Calculated properties

- tetragonal Cu2NiIr [No. 99]: PBE atomic volume 12 Å^3/atom
- cubic CsGeI3: PBEsol lattice parameter a 5.836 Å, volumetric mass density 4.897 g/cm3, mean distance to the closest neighbouring atom 3.160 Å; vs expt.: a = 6.05 Å (cubic perovskite, 573 K)
- cubic perovskite MoBaO3, -1% isotropic strain within the (110) plane: rev-vdW-DF2 (remark: doubtful: the k-mesh, or the interpolation on it, may be too coarse) DOS within ~0.2 eV of E_F 0.387 states/eV per atom
- MnMoP2 [P-3m1]: WC net spin moment 0.3 μB per atom
- hexagonal In2SeS [No. 187], +2% isotropic strain within the (0001) plane: r2SCAN+D3(BJ) ε_zz (z normal to the (0001) plane) -1.458 %
- tetragonal WCdSr2O6 [No. 87], using the Sr2MgWO6 cell parameters: BLYP calculated E_g 3.1 eV
- ZrTa7C8 [I4/mmm], +2.4% biaxial strain in the (001) plane: PBEsol DOS within ~0.4 eV of E_F 0.306 states/eV per atom, energy relative to the unstrained structure 29.98 meV per atom, average in-plane normal stress (+ tensile, − compressive) 17.03 GPa
- NiCu [Pm-3m], at 12 GPa: PBE atomic volume 11 Å^3/atom
- trigonal ScSe [No. 164], -1% isotropic strain within the (0001) plane: LDA DOS within ~0.4 eV of E_F 0.466 states/eV per atom
- gahnite (Al2ZnO4): HSE06@PBE calculated minimum vertical band gap 5.996 eV
- wurtzite CdSe: PBEsol calculated minimum vertical band gap 0.531 eV; vs expt.: band gap = 1.74 eV (α, 298 K)
- trigonal TiO2 [No. 154]: HSE06 calculated E_g 5.0 eV; vs expt.: TiO2 (I41/amd): band gap = 3.4 eV
- InS, isolated sheet, +3% uniaxial strain along the shortest lattice vector: PBEsol VBM depth below vacuum 6.3 eV
- GaNbC2 [P63mc], +1.5% biaxial strain in the (11-20) plane: PBEsol atomic volume 13 Å^3/atom
- alpha-NiS [No. 194], +1.2% isotropic strain within the (0001) plane: PBE DOS within ~0.2 eV of E_F 0.690 states/eV per atom, ⟨v_F⟩ 3.307 10⁵ m/s, energy relative to the unstrained structure 2.663 meV per atom, average in-plane normal stress (+ tensile, − compressive) 2.630 GPa
- cubic Sc3BBi [No. 221]: LDA bulk modulus B_0 89 GPa
- hexagonal TiNbS4 [No. 187], [11-20]–[1-100] shear strain: +1.12%: r2SCAN+D3(BJ) mean distance to the closest neighbouring atom 2.449 Å, min. Ti–1NN distance 2.429 Å, maximum distance from Ti to its first-shell neighbors 2.438 Å
- Mn6InSnC2 [P4/mmm]: PBEsol atomic volume 11 Å^3/atom
- zinc-blende ZnS [F-43m], +3% biaxial strain in the (001) plane, other dimensions held: PBE+D3(BJ) energy relative to the unstrained structure 14.24 meV per atom, average in-plane normal stress (+ tensile, − compressive) 4.454 GPa
- hexagonal Fe2SeTe [No. 187], +3% strain along [1-100], no Poisson relaxation: PBEsol net spin moment 0.9 μB per atom
- trigonal Mg2CaSb2 [No. 164], +1.2% axial strain in the [1-100] direction: GLLB-SC calculated E_g 1.8 eV
- orthorhombic Mo3WTe8 [No. 25], -1.6% isotropic strain within the (010) plane: rev-vdW-DF2 (remark: doubtful) effective mass of electrons 0.43 m₀
- K2HgO2 [I4/mmm], -1% biaxial strain in the (110) plane: HSE06@PBE calculated minimum vertical band gap 3.864 eV
- Hf3MoC4 [Pm-3m]: MACE-MPA-0 (machine-learned potential) bulk modulus B_0 312 GPa